DFT results

| Formula | Symmetry | System | Method | Result | observed |
|---|---|---|---|---|---|
| hcp hafnium | P6_3/mmc | - | GGA-PBEsol | bulk modulus B0 115 GPa | bulk modulus 109 GPa (300 K) |
| B2NP | I-42d | +0.5% biaxial strain in the (110) plane | SevenNet-0 (machine-learned potential) | atomic volume 8.5 Å3/atom | - |
| C15 ZrMo2 | - | ε_biax = -1.2% in the (001) plane | GGA-PBEsol | crystal density 8.892 g/cc; mean NN distance 2.784 Å; minimum first-shell distance around Mo 2.630 Å; distance from Mo to its farthest first-shell neighbor 2.666 Å; strain perpendicular to the (001) plane 1.477 % | unstrained ZrMo2 (C15 Laves, Fd-3m): density 8605 kg/m³ (polycrystal, X-ray density) |
| rhombohedral antimony | R-3m | at 0.5 GPa | DFT-LDA | atomic volume 29.5 Å3/atom | Sb (R-3m) at ambient pressure: volume 30.20 Å³/atom (diffraction) |
| Mg3NF3 | Pm-3m | - | GW (G0W0 from PBE) | calculated band gap Eg 6.43 eV | - |
| γ-molybdenum monocarbide | - | - | GGA-PBE | lowest optical phonon frequency at Γ (imaginary shown as negative) 525.8 cm-1 | - |
| Pb4Te3S | Pm-3m | - | GGA-PBEsol | atomic volume 31.6 Å3/atom | - |
| delta′-niobium mononitride | - | at 4 GPa | r²SCAN | electronic DOS in a window of about ±0.2 eV centered on the Fermi energy 0.171 states/eV per atom; mean Fermi speed 4.662 10⁵ m/s; free-carrier plasma energy averaged over all directions 3.143 eV; unscreened plasma energy in the basal plane 2.947 eV; ωp ∥ c 3.502 eV; directionally averaged resistivity–mean free path product 24.78 10⁻¹⁶ Ω m² | NbN (Fm-3m): plasma energy 8.89 eV (film, Drude-Lorentz fit to a published dielectric function), plasma energy 7.17 eV (film, 295 K, Drude-Lorentz fit to published optical spectra) |